GeO5SnZn (space group C2/c) | HLE17 | directional harmonic mean hole mass ⟨1/m_h*⟩⁻¹: 2.723 m_0
Hf2Mn3Fe (space group R-3m) | DFT (PBEsol) | magnetic moment per atom: 0.54 μ_B/atom
Ge3Ni2Ru2Si (space group Pm) | PET-OMat-S (machine-learned potential) (remark: without LO-TO splitting) | ω_max(Γ): 371 cm^-1
Ni7W (space group P-6m2) | EAM (force field) | lowest zone-centre optic mode frequency (negative when imaginary): 68.17 cm^-1
HgO10V4 (space group Amm2), keeping the V4ZnO10 lattice | HSE06 hybrid DFT | magnetic moment per atom: 0.13 μ_B/atom
AgAlSe2 (space group Pna21) | MACE-MPA-0 (machine-learned potential) | atomic volume: 25.5 Å^3/atom [measured: AgAlSe2 (I-42d): volume = 23.83 Å³/atom (diffraction)]
Al4CoCu3Ta4 (space group Amm2), external pressure of 20 GPa | optB88-vdW | average DOS within approximately ±0.4 eV of the Fermi level: 0.682 states/eV per atom
YCoZn4 (space group F-43m), at 5 GPa | DFT (PBEsol) | theoretical band gap E_g: 0.34 eV